Crystal, Space group, System, Method, Remark, Result, experiment
Al4P3As, Amm2, "neutral Al-on-As antisite, under -1% of biaxial strain in the (001) plane, 32-atom cell", GGA-PBE, -, mean outward shift of the defect site's first shell of neighbours 0.088 Å; largest shift of a host atom 0.280 Å, -
cubic double perovskite Cs2AgInBr6, -, "neutral indium vacancy, simulation box of 40 atoms", LDA, doubtful, net spin moment of the cell 0.002 μB; largest spin moment on one atom 0.000 μB, -
Ru, Fm-3m, "(001) surface, 9.4 Å film", LDA, -, mean distance to the nearest neighbour 2.585 Å; distance between the film's outermost nuclei 7.314 Å; shortest distance between two atoms 2.570 Å, -
Al3GaSb3As, "R3m, no. 160", -, GGA-PBEsol, -, volume 27 Å³/atom, -
Al2CO, "P-6m2, no. 187", "neutral aluminum vacancy (next to 3 C and 2 O), 32-atom simulation cell, with respect to the elemental phases", r2SCAN+rVV10, doubtful: it includes the strain energy of another functional's geometry, formation energy 6.1 eV, -
CoNiSi4, "P4/mmm, no. 123", "neutral silicon vacancy, 24-atom simulation cell, with respect to the elemental phases", GGA-PBE, doubtful: it includes the strain energy of another functional's geometry, formation energy 2.0 eV, -
beta-InSe, P63/mmc, "As substituting for Se, 1 in 16", PBE+D3(BJ), -, substitution energy 1.6 eV, -
TiSnSe4, "Imma, no. 74", -, SevenNet-0 (machine-learned potential), -, lowest optical phonon at the zone centre (negative if imaginary) 35.93 cm⁻¹, -
B19 Mg0.5Cd0.5, -, -, GGA-PBE, -, volume 22 Å³/atom, volume 21.31 Å³/atom (diffraction)
rhombohedral ZnIn2S4, R3m, "sheet, 1 layer", PBE+D3, -, formation energy -0.6 eV/atom, -
Ge5Si, P-3m1, -, HSE, -, computed widest gap near the Fermi level 0.621 eV; computed gap between filled and empty levels 0.621 eV, -
PdZn, "R-3m, no. 166", "neutral zinc-on-palladium antisite defect, 32-atom simulation cell, Pd-rich chemical potentials", LDA, doubtful, formation energy 1.3 eV, -
ordered PdTe0.5Se1.5, "P21, no. 4", -, r²SCAN, -, computed band gap 0.6 eV, -
NaIn2Ga3O6, -, isolated sheet, GGA-PBEsol, doubtful: it includes the strain energy of another functional's geometry, energy of mixing from InGaO2 and NaGaO2 as such sheets -68.26 meV/atom, -
TiWN, "P3m1, no. 156", "(11-20) surface plane, slab thickness = 4.5 Å", GGA-PBEsol, -, work function 3.4 eV, -
Ga2AlInP4, "Pm, no. 6", -, MACE-MPA-0 (machine-learned potential), -, volume 22 Å³/atom, -
WZrSi2, Pmc21, "(010) surface, 10.0 Å film", optB88-vdW, -, work function 3.8 eV, -
sphalerite ZnSe, -, "(110) surface plane, slab thickness = 15.9 Å", PBE+D3, -, surface energy 0.6 J/m2, "surface energy 0.6 J/m² ((110) face, fracture energy, fracture experiments)"
VPtNi, "C2/c, no. 15", "(001) surface plane, slab thickness = 4.3 Å", GGA-PBEsol, -, mean distance to the nearest neighbour 2.431 Å; distance between the film's outermost nuclei 2.144 Å; shortest distance between two atoms 2.409 Å, -
BaSrF2I2, P21/m, "(010) surface, 6.8 Å film", HSE06@PBE, -, ionization energy 6.3 eV, -
CuGaPCl, "R3m, no. 160", "(11-20) surface plane, slab thickness = 7.7 Å", GGA-PBE, -, ionization energy 5.5 eV, -
Ag2Cu3Al5, "C2/m, no. 12", "(010) surface plane, slab thickness = 4.1 Å", PBE+D3(BJ), -, work function 4.5 eV, -
In4Se3S, Cm, "sheet, 1 layer", HSE06@PBE, doubtful, electron affinity 4.1 eV, -
Co3Ag, "Pm-3m, no. 221", -, WC, doubtful: it includes the strain energy of another functional's geometry, energy of mixing from Ag and Co in the Fm-3m structure 356.2 meV/atom, -